DFT results

Pt₇PdZr [No. 42] by DFT (PBEsol) => longitudinal speed of sound in a polycrystal 4.515 km/s, transverse speed of sound in a polycrystal 2.222 km/s, elastic Debye temperature 298.8 K
BiZnSrH [No. 156] by hybrid DFT (HSE06) => lattice constant a 4.539 Å, lattice constant c 5.084 Å, density 6.643 g/cm³, mean distance to the nearest neighbour 2.197 Å, mean distance from Bi to its 3 nearest neighbours 2.733 Å
Ag₃Zr₂ [No. 129], under biaxial strain of +2% in the (100) plane, other dimensions fixed by DFT (PBEsol) (remark: without LO-TO splitting) => highest zone-center phonon frequency 205 cm-1
TlMn₂AgTe₄ [No. 121] by MS0 => volume 32 Å³/atom
TaRu3AlZn [I4/mmm] by hybrid DFT (HSE06) (remark: doubtful) => energy of mixing from TaRu3Al2 and TaRu3Zn2 in the P4/mmm structure 11.80 meV/atom
Al₆AsN₅ [No. 157] by AFQMC => cohesive energy 5.357 eV/atom
NaHS [No. 107] by SCAN => calculated smallest direct gap 3.262 eV
TiCu₄Te₄ [No. 121], [110] axis strained uniaxially by -0.75% by DFT (PBEsol) (remark: without LO-TO splitting) => highest zone-center phonon frequency 283 cm-1
AlGa₃PAs₃ [No. 25] by DFT (r2SCAN) => lattice constant a 3.972 Å, lattice constant b 7.944 Å, lattice constant c 5.615 Å, density 4.610 g/cm³, mean distance to the nearest neighbour 2.412 Å
Ga₂Ag₂LaSr [No. 164], [11-20] axis strained uniaxially by +2.4% by DFT (r2SCAN) (remark: doubtful: the k-mesh, or the interpolation on it, may be too coarse; without LO-TO splitting) => highest zone-center phonon frequency 154 cm-1
FeBaSO [No. 11] by PET-OMat-S (machine-learned potential) => volume 21 Å³/atom
Sn4SSeTe2 [R3m], +3.6% biaxial strain in the (11-20) plane by revPBE0 => mean in-plane stress, positive in tension 1.470 GPa
P₄Te₃ [No. 166] by DFT (LDA) => lowest optical phonon at the zone centre (negative if imaginary) 65.70 cm⁻¹
AlHf₂O [No. 194] by HSE12 => calculated band gap 0.0 eV
Al₃CuTi₂ [No. 166], +2.25% isotropic strain within the (11-20) plane by hybrid DFT (HSE06) => volume 16 Å³/atom
RhLaAs [No. 109], under biaxial strain of -2.25% in the (001) plane, other dimensions fixed by r2SCAN+SOC => density of states within about 0.2 eV of the Fermi level 0.497 states/eV per atom, energy relative to the unstrained cell 16.63 meV/atom, mean in-plane stress, positive in tension -5.644 GPa
PdSr₂Se [No. 166] by DFT (r2SCAN) => volume 31 Å³/atom
YNb3Al8 [R3m] by DFT (LDA) => density of states within about 0.4 eV of the Fermi level 0.456 states/eV per atom
VP₂ [No. 12], [001] axis strained uniaxially by -0.8% by PET-MAD-S 1.6 (machine-learned potential) (remark: without LO-TO splitting) => highest zone-center phonon frequency 429 cm-1
trigonal BaSi₂, -0.75% isotropic strain within the (11-20) plane by PBEsol+SOC => density of states within about 0.2 eV of the Fermi level 0.339 states/eV per atom, mean Fermi velocity 5.553 10⁵ m/s
In₄CuNi [No. 123] by DFT (PBEsol) => phonon-limited resistivity at 300 K 5 μΩ cm
CdMg₃SSeTe₂ [No. 8] by DFT (r2SCAN) (remark: without LO-TO splitting) => highest zone-center phonon frequency 307 cm-1
BeCd₃SeTe₃ [No. 160] by DFT (PBEsol) => calculated band gap 0.5 eV
TiNa₂TeO₆ [No. 148] by TPSS (remark: doubtful: it includes the strain energy of another functional's geometry) => formation energy -1.9 eV/atom
Au₃Y₂Ca [No. 123] by DFT (r2SCAN) => volume 23 Å³/atom
BaCuZnIn [R3m], on the lattice of BaPtZnIn by DFT (r2SCAN) => resistivity times mean free path, ρλ (in the basal plane) 14.81 10⁻¹⁶ Ω m², resistivity times mean free path, ρλ (along c) 21.38 10⁻¹⁶ Ω m²
Tl3VO4 [Imm2], -1.5% uniaxial strain along [100] by DFT (PBEsol) => volume 19 Å³/atom
Ga₄N₂PAs [No. 160] by DFT (PBEsol) => lowest optical phonon at the zone centre (negative if imaginary) 53.46 cm⁻¹
antiperovskite Sr3PbO [Pm-3m] by vdW-DF2 => lowest optical phonon at the zone centre (negative if imaginary) 60.33 cm⁻¹
AlScBa₂O₅ [No. 74] by DFT (PBEsol) => static dielectric constant 18
MnAuNi [I4mm] by DFT (PBEsol) (remark: not the ground state) => volume 13 Å³/atom
LuLaO₃ [No. 62] by ωB97X => calculated band gap 11.4 eV; vs measured: optical gap = 5.6 eV (at an unstated temperature, on a single crystal)